DFT results

alpha-Ti [P63/mmc], biaxially strained by -1.6% in the (0001) plane | GFN1-xTB (tight binding) | cell volume per atom: 17.9 Å³ per atom [observed: unstrained Ti (P63/mmc): volume 17.66 Å³/atom (diffraction)]
Mg5Zn2O7 [I4/mmm] | rigid-ion Morse (force field) | cell volume per atom: 9.4 Å³ per atom
L12 Fe3Ga | PBEsol | cell volume per atom: 11.7 Å³ per atom [observed: volume 12.67 Å³/atom (diffraction)]
AlB3In2P6 [P-6] | rev-vdW-DF2 | cell volume per atom: 20.7 Å³ per atom
Ca4HfN4 [P-1] | r2SCAN | cell volume per atom: 16.9 Å³ per atom
10H-ZnS [P63mc], -1.2% uniaxial strain along [0001] | Stillinger-Weber (force field) | cell volume per atom: 19.7 Å³ per atom [observed: unstrained ZnS (10-layer polytype, P63mc): volume 19.76 Å³/atom (diffraction)]
Ag3Ca3P2Sb [P-6] | PBE | cell volume per atom: 21.9 Å³ per atom
CrF6Li2Na [Fm-3m] | MACE-MPA-0 (machine-learned potential) | cell volume per atom: 14.1 Å³ per atom